Calculated properties

compound  space group  case  functional  remark  result  measured
Hg4SnSe5  I4/mmm  -  MACE-MPA-0 (machine-learned potential)  -  lowest optical phonon at the zone centre (negative if imaginary) 22.36 cm⁻¹  -
Ni5GeAl  P4/mmm  -  r2SCAN meta-GGA  -  formation energy -0.15 eV per atom  -
MgCdSi2S6  R3  -  r2SCAN+D3(BJ)-ATM  doubtful: it includes the strain energy of another functional's geometry  energy of mixing from MgSiS3 and CdSiS3 in the R-3 structure 4.065 meV/atom  -
cristobalite-type AlPO4  I-4  -3% (001) biaxial strain, out-of-plane dimension fixed  HSE06 hybrid DFT  -  mean distance to the nearest neighbour 1.555 Å; shortest distance from P to its first shell of neighbours 1.519 Å; longest distance from P to its first shell of neighbours 1.519 Å  -
V3PdN  Pm-3m  -  r2SCAN meta-GGA  -  density 7.540 g/cm³; mean distance to the nearest neighbour 2.122 Å; lattice constant a 3.919 Å; mean distance from the Pd site to its 12 nearest neighbours 2.771 Å  -
Zr2CoSi2  C2/m  -  PET-OMat-S (machine-learned potential)  -  volume 16.1 Å³ per atom  -
MnSi2  I4/mcm  -  OFR2  -  formation energy -0.19 eV per atom  -
TiVTaC3  Imm2  -  DFT (PBEsol)  -  bulk modulus 308 GPa  -
SrZnAsH  P3m1  -  MACE-MPA-0+D3(BJ) (machine-learned potential)  -  elastic constant C44 44.01 GPa; Poisson's ratio (Hill average) 0.204; longitudinal speed of sound in a polycrystal 4.320 km/s; transverse speed of sound in a polycrystal 2.633 km/s; elastic Debye temperature 331.1 K  -
TaMnIr2  I-4m2  -  DFT (PBEsol)  not the ground state  volume 14.2 Å³ per atom  -
BeZnTe2  I-42d  -  DFT (PBEsol)  -  hole mass (harmonic mean over directions) 0.255 m_e; shear modulus (Hill average) 31.45 GPa; Young's modulus (Hill average) 79.28 GPa; elastic constant C11 84.91 GPa; elastic constant C12 41.04 GPa; elastic constant C13 40.61 GPa  -
ordered Cd0.2Zn0.8S0.2Te0.8  Imm2  -  DFT-LDA  -  mean electron effective mass 0.07 electron masses  -
ordered Ba3Mo0.5W0.5O6  R-3  -  PBEsol+U  -  volume 18.0 Å³ per atom  -
Be5STe4  Imm2  -  r2SCAN meta-GGA  -  lowest optical phonon at the zone centre (negative if imaginary) 72.16 cm⁻¹; mean electronic relative permittivity 6.623; long-wavelength refractive index (mean over directions) 2.574  -
FeRhCoSi  F-43m  -  HISS  -  density of states within about 0.2 eV of the Fermi level 0.113 states/eV per atom; spin polarisation near the Fermi level 99.59 %; largest spin moment on one atom 3.593 μB  -
SnWSSe3  P3m1  on the lattice of TiWSSe3  rVV10  without LO-TO splitting  highest zone-center phonon frequency 344 cm⁻¹  -
Nb4Ir4Ga2BiSb  I-4  -  MACE-MPA-0 (machine-learned potential)  -  bulk modulus 159 GPa  -
Ba2TlIO6  R-3  -  MS-PBEl  -  theoretical band gap 2.23 eV  -
In3Ga2P2Sb3  R3m  on the lattice of In3Al2P2Sb3  DFT (PBEsol)  without LO-TO splitting  highest zone-center phonon frequency 329 cm⁻¹  -
Pb6S5  C2/m  -  MS-B86bl  -  density of states within about 0.4 eV of the Fermi level 0.152 states/eV per atom  -
CdI2-type HfS2  -  +2.4% [1-100] uniaxial strain  r2SCAN+D3(BJ)  without LO-TO splitting  highest zone-center phonon frequency 333 cm⁻¹  unstrained HfS2 (P-3m1): highest zone-centre phonon 336 cm⁻¹ (single crystal, Raman scattering)
HfTiN2S  I4mm  -  MS0  -  formation energy -1.56 eV per atom  -
ZrTi2SnS8  P2/m  +1.5% equibiaxial strain in (001)  rVV10  -  lowest optical phonon at the zone centre (negative if imaginary) -113.3 cm⁻¹  -
Sr3In4  Immm  -  HSE06 hybrid DFT  -  density of states within about 0.2 eV of the Fermi level 0.418 states/eV per atom; shear modulus (Hill average) 19.64 GPa; Young's modulus (Hill average) 47.41 GPa; Poisson's ratio (Hill average) 0.207; longitudinal speed of sound in a polycrystal 3.245 km/s; transverse speed of sound in a polycrystal 1.973 km/s  -